Computed values

Task: estimate the GGA-PBEsol result for AgF4Fe (Cmmm, No. 65) (-1% [100] uniaxial strain).
Answer: longest Fe–neighbour distance in the first coordination sphere 2.017 Å and mean lateral strain ε_lat 0.347 %

Q: What does GGA-PBEsol give for ordered Sn0.5Si0.5O2 (Cmmm, No. 65) (+1.6% equibiaxial strain in (001))?
A: The energy relative to the unstrained structure is 6.000 meV per atom and the mean in-plane stress σ_∥ (positive = tensile) is 6.129 GPa.

Task: estimate the r²SCAN result for beta-N4Sn3.
Answer: average volume per atom 16.7 Å³/atom

Task: estimate the GGA-PBEsol result for an ultrathin sheet of As2Te3 (uniaxially strained by -1.5% along a shortest lattice vector).
Answer: energy relative to the unstrained structure 1.896 meV per atom and σ_2D (uniaxial, tensile positive) -0.931 N/m

Task: estimate the GGA-PBEsol result for rock-salt OV (Fm-3m, No. 225) (+3% equibiaxial strain in (110)).
Answer: crystallographic density D_x 5.971 g cm⁻³, avg. NN distance r_NN 2.076 Å, smallest first-neighbour distance of vanadium 2.076 Å, longest V–neighbour distance in the first coordination sphere 2.158 Å and strain along the (110) plane normal -4.620 %
Measurements on unstrained OV (rock-salt, Fm-3m) find a density of 5.758 g/cm³ (287 K).

Task: estimate the SevenNet-0 (machine-learned potential) result for Mg5O6Sn (Cm, No. 8).
Answer: heat of formation -2.31 eV per atom

Task: estimate the r²SCAN result for Co4GeO8V (P1, No. 1).
Answer: magnetic moment per atom 0.79 Bohr magnetons per atom

Task: estimate the vdW-DF2 result for Hg2SO4 (P2/c) (-1% biaxial strain in the (001) plane).
Answer: electron effective mass m* 0.32 m₀

Task: estimate the GGA-PBEsol result for Ba3Sc2S6 (I4/mmm).
Answer: average volume per atom 26.9 Å³/atom

Q: What does GGA-PBE give for orthorhombic perovskite KNbO3 (+3% [001]/[010] shear strain) (remark: without LO-TO splitting)?
A: The highest Γ-point phonon frequency is 620 cm⁻¹.
Measurements on unstrained KNbO3 (orthorhombic perovskite, Amm2) find a highest zone-centre phonon of 600 cm⁻¹ (ceramic, 300 K, Raman).

Task: estimate the PET-OMAD-S (machine-learned potential) result for AsGa2In2N3 (Cm, No. 8).
Answer: shear modulus (VRH average) 46.97 GPa and Young's modulus (Voigt–Reuss–Hill average) 122.2 GPa

Task: estimate the GGA-PBEsol result for Ti2HfCN2 (P3m1).
Answer: heat of formation -1.62 eV per atom